First-principles data

Calculations on a (11-20)-oriented surface of sodium bismuth sulfide (R-3m) (16.3 Å slab) with PBE+D3(BJ) yield a theoretical E<sub>g</sub> of 1.60 eV. As measured, NaBiS2 (alloy, Fm-3m) has a band gap of 1.4 eV (nanostructure, optical absorption).
Calculations on a neutral missing Al atom in Ga<sub>3</sub>AlP<sub>3</sub>As (P3m1) (32-atom supercell, referenced to the pure elements) with r2SCAN yield an E<sub>form</sub> of 4.98 eV.